* layered perovskite strontium pyroniobate in #36: GGA-PBE lattice constant a 3.974 Å, lattice constant b 27.239 Å, lattice constant c 5.795 Å [measured: a = 3.933, b = 26.726, c = 5.683 Å (on the paper's own axes)]
* 2H-MoSe2 in P63/mmc: r²SCAN cohesive energy 4.31 eV per atom [measured: cohesive energy 4.55 eV per atom (heats of formation)]
* AuGa2 in Fm-3m: PBE0 lattice constant a 6.115 Å [measured: a = 6.06 Å (C1 (fluorite or antifluorite type))]
* D024 TiNi₃: r2SCAN+D3 elastic constant C33 420 GPa, elastic constant C44 97.1 GPa, elastic constant C66 117 GPa
* monoclinic dibarium titanate: HSE energy of formation -3.13 eV per atom [measured: formation enthalpy -2243 kJ/mol]
* CrB-type YSi in Cmcm: revPBE lattice constant a 4.304 Å, lattice constant b 10.618 Å, lattice constant c 3.859 Å [measured: a = 4.26, b = 10.53, c = 3.83 Å (orthorhombic Cmcm, 300 K, powder XRD, on the paper's own axes)]
* Re₂O₇ (perrhenic anhydride) in #19: HSE (remark: it relaxed far from the starting structure) energy of formation -1.45 eV per atom [measured: formation enthalpy -1240 kJ/mol]
* InNbO₄ (indium orthoniobate) in #13: HSE06+D3 isotropic shear modulus 72.4 GPa, isotropic Young's modulus 193 GPa, isotropic Poisson's ratio 0.332, elastic constant C11 286 GPa, elastic constant C12 161 GPa, elastic constant C13 164 GPa
* rock salt potassium fluoride: RPBE (remark: without LO-TO splitting) top optical phonon 138 cm⁻¹ [measured: highest zone-centre phonon 185.8 cm⁻¹]
* Rb₄Ge(P₂S₆)₂ in #15: optB88-vdW calculated band gap 1.86 eV [measured: Rb4Ge(P2S6)2 (monoclinic): band gap 3.0 eV]
* skutterudite iridium triantimonide: r2SCAN+rVV10 calculated least direct gap 0.41 eV
* Mn₃Si (trimanganese silicide) in #225, using the r²SCAN-relaxed structure: RPA cohesive energy 3.25 eV per atom
* inverse spinel NiFe2O4 in Imma: B3LYP isotropic shear modulus 78.6 GPa, isotropic Young's modulus 207 GPa, isotropic Poisson's ratio 0.316 [measured: NiFe2O4 (Fd-3m): shear modulus 73.4 GPa (polycrystal, 298 K), Young's modulus 180 GPa, Poisson's ratio 0.327 (polycrystal, 298 K)]
* NaNO2 in Imm2: vdW-DF-cx (remark: without LO-TO splitting) top optical phonon 1316 cm⁻¹ [measured: highest zone-centre phonon 1327 cm⁻¹ (powder, Raman)]
* A15 Nb3Sn in Pm-3n: HSE volume 18.4 Å³ per atom [measured: volume 18.33 Å³/atom (diffraction)]
* helvite (Be₃Mn₄Si₃O₁₂S): r2SCAN+U elastic constant C33 171 GPa, elastic constant C44 55.0 GPa, elastic constant C66 55.0 GPa